Simulation summary

* AgSi3Sr [I4mm]: PET-MAD-S 1.6 (machine-learned potential) (remark: without LO-TO splitting) maximum zone-center phonon frequency (no LO-TO splitting) 350 1/cm
* MoN2Ti [P-6]: GGA-PBEsol calculated band gap 0.00 eV
* AlGaN2 [P3m1], biaxially strained by +0.5% in the (0001) plane: GGA-PBE electron band mass 0.22 m_e
* CdO6Sn2Zn [R3]: MACE-MPA-0 (machine-learned potential) average volume per atom 12.7 A^3/atom
* WS2 [P63/mmc], +1.5% shear strain between [11-20] and [0001]: GFN1-xTB (tight binding) calculated minimum vertical band gap 2.151 eV; vs lab value: unstrained WS2 (P63/mmc): smallest direct gap = 1.97 eV (spectroscopic ellipsometry)
* Ga4InP5 [R3m]: PET-OMat-S (machine-learned potential) bulk elastic modulus 71 GPa
* hafnium titanate [I-4m2], biaxially strained by -0.75% in the (001) plane: PET-MAD-S 1.6 (machine-learned potential) lowest zone-center optical phonon frequency (negative if imaginary) -118.6 1/cm
* InB5N6 [P-62m]: PET-OMAD-S+D3(BJ) (machine-learned potential) heat of formation -0.80 eV per atom
* Hf3O8Zr [I-42m]: GGA-PBEsol heat of formation -3.62 eV per atom
* Ga4In4SSe7 [P3m1], at 4 gigapascals: PET-OMAD-S+D3(BJ) (machine-learned potential) average volume per atom 22.7 A^3/atom
* MgSiN2 [P3m1]: GW (G₀W₀@PBE) calculated minimum vertical band gap 3.276 eV; vs lab value: MgSiN2 (Pna21): smallest direct gap = 6.35 eV (film, optical transmittance)
* hcp Ni [P63/mmc], +3% biaxial strain in the (0001) plane, other dimensions held: PET-OMat-S (machine-learned potential) (remark: without LO-TO splitting) maximum zone-center phonon frequency (no LO-TO splitting) 267 1/cm
* Ge2In2O5 [P-3m1]: r2SCAN+rVV10 heat of formation -1.17 eV per atom
* marcasite-type ruthenium diantimonide, +2.4% biaxial strain in (001), no Poisson relaxation: PET-MAD-S 1.6+D3(BJ) (machine-learned potential) strain energy per atom 25.70 meV per atom, direction-averaged in-plane stress σ_ip (positive for tension) 7.601 GPa
* CGeSi2 [P-4m2], -1.6% [110] uniaxial strain: GGA-PBEsol average volume per atom 14.9 A^3/atom
* pyrochlore Mo2O7Y2: WC calculated band gap 0.00 eV